| compound | symmetry | system | lab value | theory | remark | result |
|---|---|---|---|---|---|---|
| orthorhombic SnHgCu2Se2Te2 | Fmm2, no. 42 | -0.5% uniaxial strain parallel to [010] | - | optB88-vdW | - | theoretical E_gap 0.00 eV |
| tetragonal AgPdY2 | P4/mmm, no. 123 | biaxially strained by +2% in the (110) plane, cell otherwise fixed | - | r²SCAN | - | minimum optical phonon frequency ω_min at the Γ point (imaginary modes negative) 70.27 cm⁻¹ |
| orthorhombic MgAgPdPt | Pmmm, no. 47 | - | - | GGA-PBEsol | - | cell volume per atom 15.5 A^3/atom |
| trigonal CaAs2O6 | P-31m, no. 162 | - | - | r²SCAN | - | static dielectric constant κ 9.7 |
| ZnCuP2O7 | P1 | - | - | r²SCAN | - | E_form -1.99 eV/atom |
| tetragonal BaMgSi | P4/nmm, no. 129 | - | - | GGA-PBEsol | - | density of states N(E) averaged over approximately E_F ± 0.2 eV 0.776 states/eV per atom |
| tetragonal W2V5Hf | I4/mmm, no. 139 | - | - | r²SCAN | - | cell volume per atom 14.8 A^3/atom |
| orthorhombic CaMg3O4 | Pmmm, no. 47 | - | - | LDA | - | cell volume per atom 10.1 A^3/atom |
| cubic CoLa3Sb | Pm-3m, no. 221 | - | - | GGA-PBEsol | - | density of states N(E) averaged over approximately E_F ± 0.2 eV 0.815 states/eV per atom; G_Hill 22.69 GPa; Young's modulus (Voigt–Reuss–Hill average) 60.00 GPa; ν_H 0.322; isotropic aggregate V_P 3.499 km/s; speed of sound (shear waves, polycrystal) 1.792 km/s |
| CdAs2O6 | P-31m | - | volume = 10.91 Å³/atom (293 K, diffraction) | PET-OMAD-S (machine-learned potential) | - | cell volume per atom 11.3 A^3/atom |
| orthorhombic PtMgO3 | Cmcm, no. 63 | - | - | GGA-PBEsol | doubtful | electron band mass 1.19 m₀ |
| hexagonal CuLaSb | P63/mmc, no. 194 | - | - | r²SCAN | - | density of states N(E) averaged over approximately E_F ± 0.2 eV 0.771 states/eV per atom; polarization-averaged intraband plasma energy 3.143 eV; basal-plane Drude plasma energy ħω_p 3.414 eV; c-axis Drude plasma frequency 2.516 eV; bulk resistivity × MFP, directional mean 17.54 10⁻¹⁶ Ω m²; resistivity–mean free path product in the basal plane 15.87 10⁻¹⁶ Ω m² |
| tetragonal HfS | I41md, no. 109 | fixed TiS cell | - | BLYP | - | theoretical E_gap 0.00 eV |
| orthorhombic Au2K2Se3S | Amm2, no. 38 | - | - | GGA-PBEsol | - | ε_∞ (isotropic average) 7.829; long-wavelength refractive index n_∞ averaged over polarisation directions 2.798 |
| Mg2Sb3As | C2 | - | - | PET-OMat-S+D3(BJ) (machine-learned potential) | doubtful: it relaxed to a cell whose proportions differ from the given one's by over 8% | E_form -0.14 eV/atom |
| cubic Zn3CaSe4 | P-43m, no. 215 | - | - | r²SCAN | - | directionally averaged lattice thermal conductivity κ_L at 300 K 3.854 W/mK; average lattice thermal conductivity of the isotopically pure crystal at 300 K 3.950 W/mK |
| trigonal BiTlMgCl6 | P312, no. 149 | - | - | mBJ | - | electron band mass 1.59 m₀ |
| tetragonal MoZrGe2Sb2 | P4mm, no. 99 | - | - | GGA-PBEsol | - | cell volume per atom 19.0 A^3/atom |
| monoclinic AgBS2 | C2/c, no. 15 | (001) biaxial strain, ε = -1% | - | r2SCAN+D3(BJ) | doubtful: it relaxed to a cell whose proportions differ from the given one's by over 8% | minimum optical phonon frequency ω_min at the Γ point (imaginary modes negative) 12.72 cm⁻¹ |
| tetragonal Ni3Sc5 | P4/mmm, no. 123 | - | - | HSEsol+SOC | - | density of states N(E) averaged over approximately E_F ± 0.2 eV 0.636 states/eV per atom |
| Sr2PtAl | Amm2 | - | - | PET-MAD-S 1.6 (machine-learned potential) | - | minimum optical phonon frequency ω_min at the Γ point (imaginary modes negative) 56.32 cm⁻¹ |
| tetragonal SnRh2Y | I4/mmm, no. 139 | - | - | PET-MAD-S 1.6 (machine-learned potential) | doubtful: it relaxed to a cell whose proportions differ from the given one's by over 8% | minimum optical phonon frequency ω_min at the Γ point (imaginary modes negative) 110.4 cm⁻¹ |
| RuN2 | Pnnm | - | - | LDA | - | density of states N(E) averaged over approximately E_F ± 0.4 eV 0.528 states/eV per atom |
| tetragonal ZnAg2GeTe4 | I-4, no. 82 | under +2.4% shear between [100] and [001] | - | r²SCAN | - | theoretical E_gap 0.39 eV |